Compound & Space group & System & Method & Remark & Result & expt. \\
\hline
Zn$_{2}$HgCd$_{5}$Se$_{8}$ & P3m1 & [0001] axis strained uniaxially by -1% & PBE & - & lattice constant a 4.316 Å; lattice constant c 28.05 Å; density 5.598 g/cm³; mean distance to the nearest neighbour 2.614 Å; shortest distance from Cd to its first shell of neighbours 2.659 Å; longest distance from Cd to its first shell of neighbours 2.679 Å & - \\
CuAu-ordered GaAlN$_{2}$ & - & - & PBE+D4 & without LO-TO splitting & highest zone-center phonon 696 cm⁻¹ & - \\
Ga$_{2}$InNi$_{6}$Mn$_{3}$ & P$\bar{3}$m1 & +1.2% (0001) biaxial strain & MACE-MPA-0 (machine-learned potential) & - & energy relative to the unstrained cell 3.439 meV/atom; mean in-plane stress, positive in tension 3.504 GPa & - \\
Pb2SSe & - & sheet, +1% biaxial strain in its plane & r2SCAN & doubtful & ionization energy 4.52 eV & - \\
BaCaTi2O6 & Imm2 & - & PBEsol & - & volume 12.2 Å³ per atom & - \\
NbTiNO$_{3}$ & P2$_{1}$ & constrained to the ZrNbNO$_{3}$ lattice & SCAN & doubtful & electron effective mass 1.88 electron masses & - \\
TiZrO$_{4}$ & P2$_{1}$/m & at 9 gigapascals & CHGNet 0.3.0 (machine-learned potential) & - & volume 10.6 Å³ per atom & - \\
TiSnPb$_{2}$S$_{6}$ & Amm2 & - & PBEsol & - & volume 27.2 Å³ per atom & - \\
In2GaAlAs4 & Pmm2 & +2.4% biaxial strain in the (010) plane & CHGNet 0.3.0 (machine-learned potential) & - & volume 26.9 Å³ per atom & - \\
VMnAsSb & P3m1 & - & PET-OMat-S (machine-learned potential) & without LO-TO splitting & highest zone-center phonon 239 cm⁻¹ & - \\
SnGeSi4O12 & C2 & at 4 GPa & PBEsol & - & calculated band gap 3.74 eV & - \\
BiGaSe2Te & - & sheet & SCAN & doubtful & electron affinity 5.38 eV & - \\
PdPtFe$_{2}$ & P4/mmm & - & r2SCAN & - & magnetic moment 1.76 μB per atom & - \\
beta-Mo$_{2}$N & - & -0.5% (001) biaxial strain & PBEsol & - & volume 11.7 Å³ per atom & unstrained Mo2N (I41/amd): volume = 11.76 Å³/atom (diffraction) \\
ZrHfBa$_{3}$O$_{7}$ & I4mm & constrained to the Sr$_{3}$HfZrO$_{7}$ lattice & PBEsol & - & mean distance to the nearest neighbour 2.182 Å; mean distance from the Ba site to its first shell of neighbours 2.819 Å & - \\
CdZn3SSe3 & R3m & - & r2SCAN & - & hole mass (harmonic mean over directions) 0.320 m_e & - \\